When rhombohedral YGaO₃ [R32] (R32-type order, 57% pairs of dissimilar atoms) is calculated with DFT (PBEsol), the E_rel (reference: R32 ordering, 71% unlike pairs) is -1.484 meV per atom.
When tetragonal YScP₂ [P4/mmm] is calculated with MACE-MPA-0 (machine-learned potential) (remark: without LO-TO splitting), the highest optical phonon frequency at Γ is 325 cm⁻¹.
We ran SevenNet-l3i5 (machine-learned potential) on cubic HfRh₃ [Pm-3m] ((001)-plane biaxial strain: -3.6%) and found that its E(ε) − E(0) is 33.30 meV per atom and its half-trace of the in-plane stress tensor (compression negative) is -10.35 GPa.
When orthorhombic SrHgAsBr [Pmm2] is calculated with DFT (PBE), the mean atomic volume is 32.8 Å^3/atom.
We ran DFT (PBEsol) on TaNb2AsO10 [Pm] (at 8 GPa) and found that its mean atomic volume is 12.7 Å^3/atom.
We ran DFT (PBEsol) on monoclinic Ga₂Al₂N₃As [Pm] (under uniaxial strain of +2% in the [100] direction) and found that its longest Al–X distance (X = first-shell neighbor) is 2.001 angstrom and its average lateral strain is -0.433 %.
We ran PET-OMat-S (machine-learned potential) on tetragonal Mn₂AgZn [P4/mmm] (remark: not the ground state) and found that its formation enthalpy is 0.18 eV atom⁻¹.
When trigonal ordered InSe₀.₅S₀.₅ [P-3m1] is calculated with DFT-LDA, the orientationally averaged effective hole mass (harmonic average) is 0.144 m_0, the Voigt–Reuss–Hill shear modulus is 16.25 GPa, the VRH Young's modulus is 41.71 GPa, the C11 is 76.42 GPa and the C12 is 25.85 GPa.
Measurements on unstrained LaIrSi3 (I4mm) find a volume of 17.99 Å³/atom (diffraction). When tetragonal LaIrSi₃ [I4mm] ((110)-plane biaxial strain: -2.25%) is calculated with vdW-DF-cx, the mean atomic volume is 17.6 Å^3/atom.
Measurements on In0.5Ga0.5P (alloy, F-43m) find a band gap of 1.9 eV (295 K). We ran revPBE on trigonal ordered In₀.₅Ga₀.₅P [P3m1] and found that its calculated E_g^dir is 0.825 eV.
When rhombohedral NaAg₄Sb₂ [R-3m] (under uniaxial strain of +3% in the [1-100] direction) is calculated with DFT (PBEsol), the average lateral strain is -1.280 %.
When trigonal SrZn₂Sb₂ [P-3m1] (under uniaxial strain of +3% in the [11-20] direction) is calculated with DFT (PBEsol), the E(ε) − E(0) is 4.761 meV per atom and the uniaxial stress σ (positive in tension) is 2.024 GPa.
When trigonal B₄Al₂N₅P [P3m1] is calculated with DFT (r2SCAN), the D_calc is 3.191 g/cm3, the average nearest-neighbour interatomic distance is 1.662 angstrom, the cell parameter a is 2.668 angstrom, the c is 16.73 angstrom and the d_avg (B site to first-shell neighbours) is 1.611 angstrom.
When tetragonal HfZr₂TiSe₈ [P-4m2] is calculated with MACE-MPA-0 (machine-learned potential), the lowest zone-center optical phonon frequency (negative if imaginary) is -62.12 cm⁻¹.
When trigonal CoCuIn [P3m1] ((0001) plane strained biaxially by +1%, remaining dimensions unchanged) is calculated with MACE-MPA-0 (machine-learned potential), the E(ε) − E(0) is 2.598 meV per atom and the half-trace of the in-plane stress tensor (compression negative) is 2.803 GPa.
When tetragonal ordered Ga₀.₅Al₀.₅P [P-4m2] ((001)-plane biaxial strain: +1.5%) is calculated with GFN1-xTB (tight binding) (remark: without LO-TO splitting), the highest optical phonon frequency at Γ is 385 cm⁻¹.